DFT (LDA) predicts that Al2In3Ga3N8 (P3m1) (remark: doubtful: it includes the strain energy of another functional's geometry) has an energy of formation of -0.7 eV per atom.

optPBE-vdW predicts that SrTl2P2 (P63/mmc) has an energy of formation of -0.4 eV per atom.

WC gives HfTaCN (Pmma) (remark: doubtful: it includes the strain energy of another functional's geometry) an energy of formation of -1.1 eV per atom.

DFT-HSE06 gives Sn4AsIBr4 (Cm) an energy of formation of -0.6 eV per atom.

DFT-r2SCAN predicts that Ga3AlN4 (R3m) has an energy of formation of -0.9 eV per atom.

PET-OMAD-S (machine-learned potential) gives MgHgTe2 (P3m1) an energy of formation of -0.5 eV per atom.

MACE-MPA-0 (machine-learned potential) gives MoNi (Pmma) an energy of formation of 0.0 eV per atom.

SevenNet-0 (machine-learned potential) predicts that CdHg4SSeTe3 (Cm) has an energy of formation of -0.3 eV per atom.

Experimentally, YZn2 (Imma) has a formation enthalpy of -0.4968 eV/atom (powder, 298 K, zinc vapour pressure by dew point). DFT (LDA) gives YZn2 (P-62m) (remark: doubtful: it includes the strain energy of another functional's geometry) an energy of formation of -0.4 eV per atom.

DFT-PBEsol predicts that Ti3Si2 (P4/mbm) has an energy of formation of -0.8 eV per atom.

r²SCAN+SOC predicts that La3In2Al (P-3m1) has an energy of formation of -0.6 eV per atom.

DFT (LDA) gives Lu2S (P4/nmm) an energy of formation of -1.4 eV per atom.

MS-PBEl gives EuZnSi (P63/mmc) an energy of formation of -0.5 eV per atom.

vdW-DF2 gives LiZn2ScSe4 (I-42m) an energy of formation of -1.1 eV per atom.

r²SCAN+SOC predicts that In2SeBr4 (I4/mmm) has an energy of formation of -0.6 eV per atom.

LAK gives KCO3 (R-3c) (remark: doubtful: it includes the strain energy of another functional's geometry) an energy of formation of -1.5 eV per atom.